{"compound": "2H-barium manganite", "space_group": "No. 194", "method": "MACE-MPA-0 (machine-learned potential)", "volume [Å³/atom]": 14, "lab value": "volume = 13.54 Å³/atom (diffraction)"}
{"compound": "tetragonal ReMn5Pt2", "space_group": "No. 123", "system": "+3% (001) biaxial strain", "method": "SevenNet-l3i5 (machine-learned potential)", "remark": "doubtful: it relaxed to a cell whose proportions differ from the given one's by over 8%", "energy relative to the unstrained structure [meV atom⁻¹]": -0.121, "mean biaxial stress (tension positive) [GPa]": -1.556}